Calculated properties

| Crystal | Space group | System | Functional | Remark | Result | experimental value |
|---|---|---|---|---|---|---|
| orthorhombic PtGeS | Pca21 | - | DFT (PBEsol) | - | CBM effective mass 0.24 m₀ | - |
| scheelite-type calcium molybdenum oxide | - | - | vdW-DF2 | - | CBM effective mass 2.62 m₀ | - |
| rhombohedral MgZn4Se2Te3 | R3m | -2% uniaxial strain along [11-20] | vdW-DF-C09 | - | calculated direct band gap 0.666 eV | - |
| cubic aluminium trifluoride | - | - | PBE0 | - | calculated Eg 10.78 eV | AlF3 (R-3c): band gap = 11.0 eV (approximate value) |
| tetragonal manganese mononitride | I4/mmm | +1% biaxial strain in the (001) plane | r2SCAN meta-GGA | - | volume 9.3 Å3/atom | - |
| CsRb2MnO4 | I-4 | - | PET-OMat-S (machine-learned potential) | without LO-TO splitting | highest-frequency Γ mode without LO–TO splitting 723 cm⁻¹ | - |
| tetragonal ZrPt6Cu | P4/mmm | at 4 GPa | r2SCAN meta-GGA | - | calculated Eg 0.00 eV | - |
| HfCoGe | Pnma | +1.5% uniaxial strain along [010] | DFT-LDA | - | density of states N(E) averaged over approximately EF ± 0.4 eV 0.711 states/eV per atom | - |
| Ti2Sb | P63/mmc | - | HSE06 hybrid DFT | - | second-order elastic constant C33 299.0 GPa; second-order elastic constant C44 27.44 GPa; νH 0.372; longitudinal wave velocity of the polycrystalline aggregate 5.107 km/s; polycrystalline shear wave velocity 2.302 km/s; elastic Debye temperature θD 295.9 K | - |
| cubic LiPd2Sb | Fm-3m | on the lattice of YPd2Sb | MACE-MPA-0 (machine-learned potential) | - | polycrystalline shear modulus in the Voigt-Reuss-Hill approximation 9.41 GPa; aggregate Young's modulus Y (VRH) 25.70 GPa; second-order elastic constant C11 43.16 GPa; second-order elastic constant C12 26.45 GPa; second-order elastic constant C44 10.18 GPa; νH 0.366 | - |
| tetragonal CaScAl6 | P4/mmm | - | r2SCAN meta-GGA | - | volume 18.2 Å3/atom | - |
| Cr2Fe3Ni4 | C2/m | - | r2SCAN meta-GGA | doubtful | density of states N(E) averaged over approximately EF ± 0.2 eV 0.816 states/eV per atom; spin polarization near EF -43.47 %; largest atomic spin magnetic moment 2.782 μB | - |
| Hf4AlC3 | P63/mmc | on the lattice of Hf4InC3 | DFT (PBEsol) | - | R at 589 nm 46.85 %; refractive index at 589 nm 3.024; imaginary part of the refractive index at 589 nm 2.562; refractive index at 193 nm 1.856; imaginary part of the refractive index at 193 nm 1.868 | - |
| rhombohedral CdZn3Se2Te2 | R3m | - | r2SCAN+rVV10 | - | CBM effective mass 0.11 m₀ | - |
| BiSnPS6 | R3 | -1.5% biaxial strain in the (0001) plane | rev-vdW-DF2 | - | elastic strain energy 3.575 meV/atom; direction-averaged in-plane stress σip (positive for tension) -1.728 GPa | - |
| tetragonal CaMn2P2 | I4/mmm | spins alternating (100) planes | SOGGA11 | - | density of states N(E) averaged over approximately EF ± 0.4 eV 1.013 states/eV per atom; largest atomic spin magnetic moment 0.000 μB | CaMn2P2 (P-3m1): ordered moment = 4.2 μB (single crystal, for Mn, 6 K, single-crystal neutron diffraction) |